Cu₃Pt₄Si (Im-3m) was studied in r²SCAN, where its formation energy per atom equals -0.30 eV/atom. Within r²SCAN, Ga₅O₆ (P2₁/m) is found to have a formation energy per atom of -1.78 eV/atom. Bi₂SrNa₂O₅ (P1) was studied in r2SCAN+rVV10, where its formation energy per atom equals -1.82 eV/atom. iron germanium sulfide (Pmn2₁) was studied in r²SCAN, where its formation energy per atom equals -0.47 eV/atom. sodium niobate (I4/mcm) was studied in r²SCAN, where its formation energy per atom equals -2.73 eV/atom. In experiments on NaNbO3 (orthorhombic perovskite, Pbcm), the formation enthalpy is -1299 kJ/mol (powder, 298 K, oxide melt solution calorimetry with thermochemical cycle). ordered Rb₀.₅Na₀.₅MnP (P4mm) was studied in r2SCAN+rVV10, where its formation energy per atom equals -0.66 eV/atom. LiZnSb (F-43m) was studied in r2SCAN+rVV10, where its formation energy per atom equals -0.42 eV/atom. Within PBE, Au₅Y₄Sb₃ (Amm2) is found to have a formation energy per atom of -0.80 eV/atom.